Compound  Symmetry  Case  experimental value  Method  Remark  Average volume per atom [Å^3/atom]
MoTiV4  #216  -  -  DFT-HSE06  -  14.1
AgBiZn  #12  +2.4% (010) biaxial strain  -  DFT-r2SCAN  -  23.4
Cl6In2RbY  #146  -  -  DFT-r2SCAN  doubtful: it relaxed to a cell whose proportions differ from the given one's by over 8%  33.8
BiFeO4  #88  under 6 GPa pressure  -  DFT-PBEsol  -  11.8
CuMg4O5  #71  -  -  MACE-MPA-0 (machine-learned potential)  -  9.7
SrMoO3  Imma  -0.75% uniaxial strain along [001]  -  DFT-r2SCAN  -  12.5
ZrTi5Ga2O2  Amm2  -  -  MACE-MPA-0 (machine-learned potential)  -  14.2
Al9N2Tl3  #164  -  -  DFT-r2SCAN  -  18.3
SeSn3Te2  #139  -  -  DFT-PBEsol  -  29.5
InNi6O8  #225  -  -  DFT-r2SCAN  -  11.9
MgGeO2  I4mm  -  -  rev-vdW-DF2  -  15.0
γ′-AlCo3  -  +3% (001) biaxial strain  -  DFT-PBEsol  -  10.9
Ga3Ge2O14Sr3Ta  #150  +3% (0001) biaxial strain  -  DFT-r2SCAN  -  14.1
B2 MnNi  -  -1% uniaxial strain parallel to [001]  unstrained MnNi (Pm-3m): volume 13.23 Å³/atom (diffraction)  DFT-PBEsol  -  11.8
C6H7NO3  #11  under 6 GPa pressure  C6H7NO3 (P21/m) at ambient pressure: volume 9.54 Å³/atom (200 K, diffraction)  rVV10  -  7.4
La3Ni4Ga2  C2/m  -1.6% biaxial strain in the (100) plane  unstrained La3Ni4Ga2 (C2/m): volume 19.89 Å³/atom (diffraction)  DFT-r2SCAN  -  19.4